ZnRh2O4 (Fd-3m): calculated and measured properties

Lattice constant a: calculated: r²SCAN 8.533 Å; GGA-PBE 8.617 Å; GGA-PBEsol 8.496 Å | measured: 8.537 Å (spinel); 8.52 Å (spinel); 8.54 Å (powder); 8.505 Å (cubic spinel, 300 K, powder X-ray diffraction)
Volume: calculated: SevenNet-l3i5 (machine-learned potential) 11.56 Å³/atom; CHGNet 0.3.0 (machine-learned potential) 11.57 Å³/atom; revPBE 11.69 Å³/atom; r2SCAN+rVV10 10.95 Å³/atom; GGA-PBEsol 10.95 Å³/atom; MACE-MPA-0 (machine-learned potential) 11.55 Å³/atom; r²SCAN 11.05 Å³/atom; PET-OMat-S+D3(BJ) (machine-learned potential) 11.19 Å³/atom; DFT-LDA 10.66 Å³/atom; r2SCAN+D3(BJ)-ATM 10.99 Å³/atom; HSE 10.96 Å³/atom; GGA-PBE 11.43 Å³/atom; PET-MAD-S 1.6 (machine-learned potential) 11.05 Å³/atom | measured: 11.12 Å³/atom (diffraction)
Band gap: calculated: GW (G₀W₀@r2SCAN) 2.33 eV; DFT-LDA 0.80 eV; r²SCAN 1.37 eV; r2SCAN-L 1.15 eV; revPBE 0.88 eV; GGA-PBEsol 0.85 eV; r2SCAN+D3(BJ)-ATM 1.39 eV; optB88-vdW 0.99 eV; evGW0 2.56 eV; PBEsol+U 0.86 eV; PW91 0.96 eV; HSE 2.90 eV; GGA-PBE 0.86 eV; LDA+U 0.80 eV | measured: 2.2 eV (spinel, approximate); 2.1 eV (normal spinel, approximate; ligand-field gap)